Computed values

crystal; symmetry; system; functional; remark; result; observed
hexagonal SV; P6̄m2; In_{V} defect, 1 out of 18; r2SCAN meta-GGA; -; "a-axis lattice constant 3.175 angstrom; lattice parameter c 3.107 angstrom; mean dopant–neighbour distance over the 6 closest atoms 2.542 angstrom; change in average atomic volume 3.349 %"; -
Au2InGa2; P63/mmc; -; r2SCAN meta-GGA; -; "a-axis lattice constant 4.219 angstrom; lattice parameter c 13.08 angstrom"; a = 4.205, c = 12.967 Å (powder X-ray diffraction)
cubic Ga₂In; Fd3̄m; Pb_{In} defect, 1 out of 8; r2SCAN meta-GGA; doubtful: the k-mesh, or the interpolation on it, may be too coarse; "a-axis lattice constant 8.001 angstrom; mean dopant–neighbour distance over the 16 closest atoms 3.403 angstrom; change in average atomic volume 1.284 %"; -
rhombohedral Ru₄Sc₃V; R3̄m; W_{V} defect, 1 out of 4; r2SCAN meta-GGA; -; "a-axis lattice constant 4.447 angstrom; lattice parameter c 21.79 angstrom; mean dopant–neighbour distance over the 8 closest atoms 2.672 angstrom; change in average atomic volume 0.697 %"; -
In5GaSb6; Cm; Te substituting for Sb (site 4 of 6), 1 in 18; r2SCAN meta-GGA; -; "a-axis lattice constant 15.21 angstrom; cell parameter along the b axis 4.623 angstrom; lattice parameter c 13.02 angstrom; mean dopant–neighbour distance over the 4 closest atoms 2.943 angstrom; change in average atomic volume 0.898 %"; -
Sc2SbBi; Pbcm; -; r2SCAN meta-GGA; -; "a-axis lattice constant 8.409 angstrom; cell parameter along the b axis 7.281 angstrom; lattice parameter c 7.005 angstrom"; -
trigonal NbS₈V₂W; P3m1; -; r²SCAN+D3(BJ); -; "a-axis lattice constant 3.214 angstrom; lattice parameter c 24.33 angstrom"; -
β-GaSe; -; B_{Ga} defect, 1 out of 16; r²SCAN+D3(BJ); -; "a-axis lattice constant 3.725 angstrom; lattice parameter c 16.01 angstrom; mean dopant–neighbour distance over the 4 closest atoms 2.148 angstrom; change in average atomic volume -2.198 %"; -
orthorhombic Al₄Cu₂Rh; Cmmm; Ag_{Cu} defect, 1 out of 8; GGA-PBEsol; -; "a-axis lattice constant 6.112 angstrom; cell parameter along the b axis 8.104 angstrom; lattice parameter c 4.072 angstrom; mean dopant–neighbour distance over the 12 closest atoms 2.718 angstrom; change in average atomic volume 1.653 %"; -
rhombohedral Cl₆InTiTl₂; R3̄; -; r2SCAN meta-GGA; -; "a-axis lattice constant 7.899 angstrom; lattice parameter c 16.33 angstrom"; -
tetragonal Pd₄Si₃Sr₂Zn; P4̄m2; -; r2SCAN meta-GGA; -; "a-axis lattice constant 4.355 angstrom; lattice parameter c 9.883 angstrom"; -
monoclinic Al₅As₂Sb₃; Cm; P_{Sb} defect (site 2 of 2), 1 out of 9; r2SCAN meta-GGA; -; "a-axis lattice constant 7.254 angstrom; cell parameter along the b axis 20.98 angstrom; lattice parameter c 4.190 angstrom; mean dopant–neighbour distance over the 4 closest atoms 2.417 angstrom; change in average atomic volume -2.388 %"; -
Y2Cu2O5; Pnma; -; r2SCAN meta-GGA; -; "a-axis lattice constant 6.211 angstrom; cell parameter along the b axis 11.14 angstrom; lattice parameter c 7.127 angstrom"; a = 6.187, b = 11.207, c = 7.148 Å (diffraction, on the paper's own axes)
TlSe-type GaInTe₂; I4/mcm; Pd_{In} defect, 6.25% Pd doping; r2SCAN meta-GGA; -; "a-axis lattice constant 8.459 angstrom; lattice parameter c 6.783 angstrom; mean dopant–neighbour distance over the 10 closest atoms 3.369 angstrom; change in average atomic volume -1.922 %"; -
cubic Mn₂SbTi; Fm3̄m; Ge_{Sb} defect, 1 out of 8; GGA-PBEsol; -; "a-axis lattice constant 5.973 angstrom; mean dopant–neighbour distance over the 8 closest atoms 2.532 angstrom; change in average atomic volume -1.112 %"; -
CrNiN2; I-42d; -; GGA-PBEsol; doubtful; "a-axis lattice constant 4.280 angstrom; lattice parameter c 8.578 angstrom; mass per unit volume 5.862 g cm⁻³; average distance from each atom to its closest neighbor 1.829 angstrom; separation of the closest pair of atoms 1.802 angstrom"; -